Simulation summary

compound, space group, system, functional, remark, result, experimental value
Sb4STe5, -, "neutral Sb-on-Te antisite (site 2 of 3) in a sheet, 40-atom cell", HSE, -, theoretical width of the largest electronic gap close to E_F 0.856 eV; theoretical HOMO-LUMO energy gap ΔE_HL 0.000 eV, -
wurtzite-derived MgGeN2, -, "Ru_Ge defect, site fraction 1/8", HSE, -, theoretical width of the largest electronic gap close to E_F 2.298 eV; theoretical HOMO-LUMO energy gap ΔE_HL 2.298 eV, "MgGeN2 (Pna21): band gap 4.28 eV (film, optical transmittance)"
rhombohedral InRhF6, R-3, -, BEEF-vdW, -, theoretical width of the largest electronic gap close to E_F 1.494 eV; theoretical HOMO-LUMO energy gap ΔE_HL 1.494 eV, -
monoclinic Cd6S5Se, P2/m, -, HSE, -, theoretical width of the largest electronic gap close to E_F 0.845 eV; theoretical HOMO-LUMO energy gap ΔE_HL 0.845 eV, -
KAs, P212121, -, AM05, -, theoretical width of the largest electronic gap close to E_F 0.733 eV; theoretical HOMO-LUMO energy gap ΔE_HL 0.733 eV, -
monoclinic Be2La2O5, C2/c, "N_O defect (site 3 of 4), site fraction 1/20", DD-r²SCANH, doubtful, theoretical width of the largest electronic gap close to E_F 3.328 eV, -
monoclinic PtPdS4, P21/c, "I_S defect (next to 2 Pd and 1 S), 3.12% I substitution", HSE, -, theoretical width of the largest electronic gap close to E_F 1.119 eV; theoretical HOMO-LUMO energy gap ΔE_HL 1.119 eV; cell spin magnetic moment 1 Bohr magnetons; largest single-site spin moment (m_max) 0.453 Bohr magnetons, -
tetragonal Ca2LaAgF8, I4/mmm, -, TASK, -, theoretical width of the largest electronic gap close to E_F 5.415 eV; theoretical HOMO-LUMO energy gap ΔE_HL 5.415 eV, -
c-Zr3N4, I-43d, "F substituting for N, 1 in 16", HSE, -, theoretical width of the largest electronic gap close to E_F 1.657 eV; theoretical HOMO-LUMO energy gap ΔE_HL 0.000 eV, "undoped Zr3N4 (cubic Th3P4 type, I-43d): band gap 1.6 eV (direct; spectroscopy combined with theory, soft X-ray spectroscopy)"
trigonal Hf3Sn2S2Se8, P-3m1, "Pb_Sn defect, site fraction 1/6", HISS, doubtful, theoretical width of the largest electronic gap close to E_F 0.744 eV, -
GaAl6As7, R3, -, SCAN, -, theoretical width of the largest electronic gap close to E_F 1.740 eV; theoretical HOMO-LUMO energy gap ΔE_HL 1.740 eV, -
Cu2HgSiSe2Te2, C2, "As substituting for Se, 1 in 8", HSE, -, theoretical width of the largest electronic gap close to E_F 0.626 eV; theoretical HOMO-LUMO energy gap ΔE_HL 0.000 eV, -